HSE06+D3 predicts that BSCl in P6_3mc has a calculated direct gap E_g^dir of 4.48 eV, a density of 2.65 g/cm3 and a decomposition energy ΔE_d (compound minus competing phases) of 37 meV atom⁻¹.
HSE06 predicts that Cs2Cd2Te3 in I4/m has a calculated direct gap E_g^dir of 2.11 eV.
HSE06 gives SiC3 in P6_3mc a calculated direct gap E_g^dir of 2.24 eV.
r²SCAN gives beryllium aluminum oxide (Be2Al2O5) in P222_1 a calculated direct gap E_g^dir of 5.69 eV.
HSE06+D3 predicts that SnS2 in R-3m has a calculated direct gap E_g^dir of 2.52 eV, a density of 4.65 g/cm3 and a decomposition energy ΔE_d (compound minus competing phases) of -81 meV atom⁻¹. In the lab, SnS2 (P-3m1) shows a smallest direct gap of 2.88 eV (optical measurement). In the lab, SnS2 (α) shows a density of 4.5 g/cm³.
HSE06 gives MgAlAsSe in Pmn21 a calculated direct gap E_g^dir of 2.47 eV and a density of 3.47 g/cm3.
HSE06 predicts that W2Ta2Ba3Rb2O15 in P-3m1 has a calculated direct gap E_g^dir of 4.70 eV.
HSE06 predicts that sodium lithium telluride (NaLiTe) in P4/nmm has a calculated direct gap E_g^dir of 3.13 eV, a calculated energy gap including spin-orbit interaction of 2.85 eV, a density of 3.50 g/cm3 and a decomposition energy ΔE_d (compound minus competing phases) of -14 meV atom⁻¹.
r2SCAN+U+rVV10 predicts that NiGaAlO4 in Imma has a calculated direct gap E_g^dir of 3.12 eV and a calculated energy gap including spin-orbit interaction of 3.05 eV.
PBE0 predicts that RbSc2NbO6 in R-3 has a calculated direct gap E_g^dir of 6.25 eV, a calculated energy gap including spin-orbit interaction of 6.08 eV, a density of 3.51 g/cm3 and a decomposition energy ΔE_d (compound minus competing phases) of 64 meV atom⁻¹.
HSE06 gives LiIn3GaP3TeS in C2 a calculated direct gap E_g^dir of 1.30 eV.
r2SCAN+U gives molybdenum oxide (MoO3) in Ima2 a calculated direct gap E_g^dir of 2.29 eV. Measurements on MoO3 (orthorhombic alpha-MoO3, Pnma) find a smallest direct gap of 3.2 eV (nanostructure, diffuse reflectance spectroscopy).
HSE06 gives GeMoO4 in Cmmm a calculated direct gap E_g^dir of 1.59 eV.
HSE06 gives silver magnesium fluoride (Ag2MgF8) in P2_1/c a calculated direct gap E_g^dir of 3.21 eV.
HSE06 gives Ir3AlGe3 in P41212 a calculated direct gap E_g^dir of 0.83 eV.
HSE06 gives Al10As4S9 in R3 a calculated direct gap E_g^dir of 3.12 eV.
r2SCANh gives In2AlN3 in Cc a calculated direct gap E_g^dir of 1.72 eV, a calculated energy gap including spin-orbit interaction of 1.72 eV, a density of 6.12 g/cm3 and a decomposition energy ΔE_d (compound minus competing phases) of 44 meV atom⁻¹.
HSE06 predicts that ordered BeTe0.8S0.2 in I-4 has a calculated direct gap E_g^dir of 3.15 eV.
r²SCAN gives Ca2NiO4 in Pbam a calculated direct gap E_g^dir of 1.14 eV.
HSE06 gives Re3Mo3NaTe6Se2 in R3 a calculated direct gap E_g^dir of 1.52 eV.
HSE06 gives lithium yttrium magnesium arsenide (LiY3MgAs4) in P2/m a calculated direct gap E_g^dir of 0.35 eV.
r2SCAN+U gives nickel platinum oxide (NiPtO3) in C2/m a calculated direct gap E_g^dir of 1.69 eV.
r2SCANh gives lithium bismuth oxide (LiBiO2) in C2/c a calculated direct gap E_g^dir of 2.92 eV, a density of 6.77 g/cm3 and a decomposition energy ΔE_d (compound minus competing phases) of 64 meV atom⁻¹.
r²SCAN predicts that cubic MoLiCsO4 has a calculated direct gap E_g^dir of 5.06 eV. Experimentally, MoLiCsO4 (F-43m) has an optical gap of 4.2 eV (single crystal, optical absorption edge).
HSE06 predicts that zinc-blende CdSe has a calculated direct gap E_g^dir of 1.52 eV. Measurements on it find a band gap of 1.7 eV (sphalerite, 300 K, direct).
HSE06 gives CrZnKO4F in C2/c a calculated direct gap E_g^dir of 3.99 eV.
r2SCAN+rVV10 gives GaHg2Te3Br in Pc a calculated direct gap E_g^dir of 1.42 eV.
HSE06 predicts that rubidium silver tantalum telluride (RbAg2TaTe4) in Pna2_1 has a calculated direct gap E_g^dir of 1.98 eV and a calculated energy gap including spin-orbit interaction of 1.85 eV.
r²SCAN predicts that NbTi3B3O13 in R3 has a calculated direct gap E_g^dir of 3.00 eV.
HSE06 gives LiCaN in Pnma a calculated direct gap E_g^dir of 2.42 eV.
HSE06 gives Sr4BiAsO in I4mm a calculated direct gap E_g^dir of 1.71 eV.
HSE06 gives ScSbO4 in Pnc2 a calculated direct gap E_g^dir of 4.38 eV.